Formula  Space group  Case  observed  Method  Remark  Result
Ti2CGe MAX phase  P63/mmc  +1% biaxial strain in the (10-10) plane  unstrained Ti2CGe (P63/mmc): band gap = 0 eV (a metal, no gap)  PBEsol+DMFT  -  computed E_gap 0.0 eV
Ga4SeTe5  R-3m  on the lattice of Sb4SeTe5  -  r²SCAN+SOC  -  N(E) within ~0.2 eV of EF 0.513 states/eV per atom
Be2CuScTe4  I-42m  -  -  GGA-PBEsol  -  Debye temperature from elastic wave velocities 202.3 K
NaInHfF6  P312  -  -  GGA-PBEsol  -  CBM effective mass 0.72 m_e
Sr3CaBr8  I4/mmm  uniaxial strain ε = +3% along [001]  -  r²SCAN  -  elastic strain energy 5.466 meV per atom; uniaxial stress (tension positive) 1.743 GPa
MgCd2S2Te  P3m1  at 1.5 GPa  -  evGW@r²SCAN  -  computed E_gap 1.4 eV
Sr4Ti3O10  I4/mmm  (001) in-plane biaxial strain of +1%  Sr4Ti3O10 (I4/mmm): band gap = 3.39 eV (film, 49.3 nm, in the basal plane, ellipsometry and reflectivity)  GGA-PBEsol  -  computed E_gap 1.8 eV
Rh5Zn  P4/mmm  -  -  rVV10  -  N(E) within ~0.2 eV of EF 1.388 states/eV per atom
calcium peroxide  Pa-3  -  -  DD-r²SCANH  -  computed E_gap 7.3 eV
W2Mo3C5  P-6m2  -  -  r²SCAN+rVV10  -  average volume per atom 10 A^3/atom
RuPtO4  Cmmm  under biaxial strain of +2.4% in the (001) plane, other dimensions fixed  -  HSE  -  elastic strain energy 21.59 meV per atom; mean biaxial stress (tension positive) 13.10 GPa
InAlSe2  Cc  -  -  r²SCAN  -  average distance from Al to its 4 nearest neighbors 2.393 Å
NbSn3S8  P-3m1  -  -  rVV10  without LO-TO splitting  highest Γ-point phonon frequency 322 cm-1
CuInSO  C2/m  -  -  GGA-PBEsol  -  computed E_gap 0.5 eV
BaCu2Ga  C2/m  -  -  HSE  -  computed E_gap 0.0 eV
CaYAg2Ge2  P-3m1  -  -  HSE  -  elastic stiffness c33 71.39 GPa; elastic stiffness c44 34.76 GPa; Poisson's ratio νH in the Hill approximation 0.240; polycrystalline longitudinal sound velocity 4.310 km/s; vt (polycrystal) 2.522 km/s; Debye temperature from elastic wave velocities 297.1 K
thallium hexafluorophosphate  R-3  in the unit cell of TlAsF6  -  LDA  -  orientationally averaged electronic relative permittivity εr,∞ 2.256; directionally averaged long-wavelength refractive index 1.502; double refraction (ne − no) 0.033
Ta2Ni4Al3Ga3  I4/mmm  -  -  GGA-PBEsol  -  elastic stiffness c33 191.1 GPa; elastic stiffness c44 117.3 GPa; Poisson's ratio νH in the Hill approximation 0.327; polycrystalline longitudinal sound velocity 5.344 km/s; vt (polycrystal) 2.712 km/s; Debye temperature from elastic wave velocities 383.1 K
CaVO2  R-3m  -  -  LDA  not the ground state; doubtful  heat of formation -2.6 eV/atom
Al6N2P2SbAs  P1  -  -  MS-B86bl  doubtful: it includes the strain energy of another functional's geometry  heat of formation -0.5 eV/atom
RuAl3  Pmmn  on the lattice of AgAl3  -  PBEsol+DMFT  -  largest persistent d-electron local moment in the paramagnet 0.139 μB; largest equal-time local magnetic moment of any d shell 1.470 μB; quasiparticle mass enhancement 1/Z 1.111
Ba4LiAg3P4  Imm2  -  -  HSE  doubtful: two programs disagree under PBEsol  computed E_gap 1.0 eV
BaSrCdMoO6  F-43m  -  -  r²SCAN  -  density 6.189 g/cc; mean NN distance 2.147 Å; a 8.282 Å; ⟨d⟩ from the Cd site to its 6 NNs 2.231 Å
SnSiGe2  Pmn21  -  -  GGA-PBEsol  -  average volume per atom 25 A^3/atom
Zr2AuAg  Cmmm  on the lattice of Zr2AuZn  -  r²SCAN  -  computed E_gap 0.0 eV
MnNi2  Fd-3m  -  -  HSEsol  not the ground state  average volume per atom 12 A^3/atom
NiCu4  I4/m  in the unit cell of TiCu4  -  AM05  -  N(E) within ~0.2 eV of EF 0.462 states/eV per atom
W2Se3Te  P3m1  -  -  optB88-vdW  without LO-TO splitting  highest Γ-point phonon frequency 288 cm-1
In2GaAlN4  P-42m  -  -  GFN1-xTB (tight binding)  -  average volume per atom 15 A^3/atom
scandium oxysulfide  Immm  -  -  GGA-PBEsol  -  computed E_gap 2.6 eV
YCuGa5  P4/mmm  -  -  HSEsol  without LO-TO splitting  highest Γ-point phonon frequency 232 cm-1
perovskite KZnF3  Pm-3m  +1.5% biaxial strain in the (001) plane  -  GW (G₀W₀@r²SCAN)  -  computed min. direct gap 9.440 eV